Calculated properties

When YAuGe (P63mc) is measured, a = 4.41, c = 7.309 Å (diffraction). We ran r2SCAN on YAuGe in P6_3mc and found that its lattice constant c is 7.412 Å.

In the lab, Mn5Si3 (P63/mcm) shows a = 6.91, c = 4.81 Å (D8_8). When hexagonal Mn5Si3 is calculated with PBE, the lattice constant c is 4.641 Å.

When Sn2P2S6 (Pc) is measured, a = 6.529, b = 7.485, c = 11.317 Å (on the paper's own axes). We ran PBEsol on ferroelectric tin hexathiohypodiphosphate and found that its lattice constant c is 11.144 Å and its cell angle β is 124.43 degrees.

Experimentally, ZrB2 (P6/mmm) has a = 3.169, c = 3.53 Å. We ran PBEsol on AlB2-type zirconium boride and found that its lattice constant c is 3.508 Å.

When BaTiO3 (P4mm) is measured, a = 3.994, c = 4.022 Å (tetragonal, polycrystal, X-ray diffraction). When tetragonal barium metatitanate in P4mm is calculated with PBEsol, the lattice constant c is 4.046 Å.

Experimentally, Ba3InS4Cl (I4/mcm) has a = 8.361, c = 14.381 Å (296 K, diffraction). We ran r2SCAN on Ba3InS4Cl in I4/mcm and found that its lattice constant c is 14.495 Å.

Experimentally, SrIn2O4 (Pnma) has a = 9.809, b = 3.265, c = 11.449 Å (diffraction, on the paper's own axes). When CaFe2O4-type strontium indium oxide is calculated with r2SCAN, the lattice constant c is 11.533 Å.

When Zn2In2S5 (R3m) is measured, c = 46.27 Å (hexagonal, polytype III_a). When Zn2In2S5 in R3m is calculated with r2SCAN, the lattice constant c is 45.757 Å.

In experiments on YAg2 (I4/mmm), a = 3.701, c = 9.201 Å (MoSi2 type). When YAg2 in I4/mmm is calculated with PBE, the lattice constant c is 9.269 Å.

As measured, MnTiO3 (R-3) has a = 5.155, c = 14.18 Å (pyrophanite, ilmenite type, 298 K, X-ray diffraction). When pyrophanite (MnTiO3) in R-3 is calculated with PBEsol, the lattice constant c is 14.085 Å.

When DyVO4 (I41/amd) is measured, a = 7.09, c = 6.27 Å (ZrSiO4 type). When zircon-type dysprosium orthovanadate is calculated with PBEsol, the lattice constant c is 6.231 Å.

As measured, Ti2AlN (P63/mmc) has a = 2.989, c = 13.614 Å (211 MAX phase). When MAX-phase Ti2AlN is calculated with r2SCAN, the lattice constant c is 13.618 Å.

In the lab, BaCuSeF (P4/nmm) shows a = 4.239, c = 9.122 Å. We ran r2SCAN on BaCuSeF in P4/nmm and found that its lattice constant c is 9.166 Å.

When indium sesquitelluride in Imm2 is calculated with PBE, the lattice constant c is 6.389 Å.

In experiments on Zr5Pb3 (P63/mcm), a = 8.529, c = 5.864 Å (D8_8). We ran r2SCAN on Zr5Pb3 in P6_3/mcm and found that its lattice constant c is 5.865 Å.

As measured, NiCO3 (R-3c) has a = 4.602, c = 14.729 Å (calcite structure, powder, 300 K, energy-dispersive XRD). We ran r2SCAN on NiCO3 in R-3c and found that its lattice constant c is 14.653 Å.